formula; symmetry; case; observed; functional; volume [Å^3/atom]
Ag2Nb4O11; C2/m; -; Ag2Nb4O11 (Cc): volume = 12.12 Å³/atom (diffraction); DFT-PBEsol; 14
monoclinic Cd₂ZnSSe₂; Cm, No. 8; -1% biaxial strain in the (100) plane; -; DFT-r2SCAN; 25
hexagonal Ti₄InAlN₂; P6̄m2, No. 187; +2.4% biaxial strain in the (11-20) plane; -; PET-OMAD-S (machine-learned potential); 14
rhombohedral MgZnNBr; R3m, No. 160; at 1.5 GPa; -; PBE+D3(BJ); 15
monoclinic MnFe₃; P2/m, No. 10; -; -; DFT-PBEsol; 11
MgZn2S2Se; Imm2; -; -; PET-MAD-S 1.6 (machine-learned potential); 22
orthorhombic IrPtSi₂; Pmm2, No. 25; -; -; DFT-PBE; 14
LaYN2; P4/mmm; -; -; DFT-PBE; 17